Calculated properties

[TM] Cu3Ir (space group I4/mmm): average DOS within approximately ±0.2 eV of the Fermi level = 0.789 states/eV per atom, mean carrier speed at the Fermi energy = 2.358 10⁵ m/s
[DFT-r2SCAN] rhombohedral Ga4Al2BAs7 (space group R3m) (remark: doubtful): c-axis κ_lat at 300 K = 15.07 W/mK
[PET-OMAD-S (machine-learned potential)] SnSi5C6 (space group P3m1): compression modulus = 195 GPa
[DFT-r2SCAN] monoclinic In3Al3P5As (space group Cm), on the lattice of In3Al3P5Sb (remark: without LO-TO splitting): maximum zone-center phonon frequency (no LO-TO splitting) = 414 cm^-1
[MACE-MPA-0 (machine-learned potential)] tetragonal BaZn2Al2 (space group P4/mmm): C44 = 40.06 GPa, Poisson's ratio (Hill) = 0.244, longitudinal sound velocity vl (polycrystalline) = 4.308 km/s, polycrystalline shear wave velocity = 2.505 km/s, θD from elastic constants = 292.2 K
[PET-MAD-S 1.6 (machine-learned potential)] orthorhombic Ca2BiSb2 (space group Immm), +1.2% biaxial strain in the (100) plane: minimum optical phonon frequency ω_min at the Γ point (imaginary modes negative) = 52.02 cm^-1
[DFT-HSE06] rhombohedral Rb2KAu3As2 (space group R-3m), at 2 GPa: computed direct gap Eg,dir = 1.802 eV
[HSE12] trigonal KGeSb (space group P3m1): computed direct gap Eg,dir = 0.698 eV
[PET-OMat-S (machine-learned potential)] tetragonal V2In (space group I4/mmm): minimum optical phonon frequency ω_min at the Γ point (imaginary modes negative) = 151.5 cm^-1
[DFT-r2SCAN] omega-Nb (space group P6/mmm), -1.5% uniaxial strain along [1-100]: volume = 18.3 Å3/atom; vs experiment: unstrained Nb (Im-3m): volume = 18.07 Å³/atom (diffraction)
[DFT-PBEsol] tetragonal Cs2MoOBr5 (space group I4mm), -3% biaxial strain in the (001) plane: computed band gap Eg = 0.30 eV
[DFT-PBEsol] tetragonal Au2ZnSiO4 (space group I-4): volume = 13.0 Å3/atom
[DFT-r2SCAN] Pd5Ag3 (space group Cmmm): a-axis lattice constant = 7.881 Å, b = 8.087 Å, c lattice constant = 3.946 Å, ρ = 11.30 g/cm³, avg. NN distance rNN = 2.787 Å, d_min(Ag–first shell) = 2.784 Å
[DFT-r2SCAN] rhombohedral LaAgGa2 (space group R-3m): in-plane ρ0 × λ (⊥ c) = 14.66 10⁻¹⁶ Ω m², ρ0λ along c = 22.60 10⁻¹⁶ Ω m²
[DFT-r2SCAN] orthorhombic W3Mo6MnCr2 (space group Imm2): ρ = 12.18 g/cm³, avg. NN distance rNN = 2.661 Å, a-axis lattice constant = 4.358 Å, b = 13.06 Å, c lattice constant = 6.159 Å, mean interatomic distance between chromium and its 8 nearest neighbouring atoms = 2.665 Å
[mBEEF] rock salt CdS, +3% uniaxial strain along [001]: volume = 20.9 Å3/atom; vs experiment: unstrained CdS (F-43m): volume = 24.81 Å³/atom (diffraction)
[MACE-MPA-0 (machine-learned potential)] rhombohedral MgLa2TiO6 (space group R-3): volume = 12.4 Å3/atom; vs experiment: MgLa2TiO6 (P21/c): volume = 12.10 Å³/atom (diffraction)
[MEAM (force field)] AuCd-type MoPt, -0.5% uniaxial strain along [001] (remark: without LO-TO splitting): maximum zone-center phonon frequency (no LO-TO splitting) = 340 cm^-1
[SevenNet-l3i5+D3(BJ) (machine-learned potential)] In5PAs4 (space group I-4m2), +1.2% biaxial strain in the (001) plane: volume = 28.3 Å3/atom
[HSE06+D3(BJ)] orthorhombic BiGaTe3 (space group Cmc2_1): computed direct gap Eg,dir = 1.284 eV, orientationally averaged effective hole mass (harmonic average) = 0.457 mₑ
[DFT-HSE06] orthorhombic CrRh2 (space group Cmcm): formation energy from the elements = 0.29 eV/atom
[DFT-PBEsol] hexagonal Ca3BAsO3 (space group P6_3/mmc): formation energy from the elements = -2.46 eV/atom
[PBEsol+D3] SrAl2Ge2O8 (space group P-3): formation energy from the elements = -2.50 eV/atom
[DFT-r2SCAN] tetragonal Sc5Co4Fe (space group P4/mmm): magnetic moment = 0.29 μ_B/atom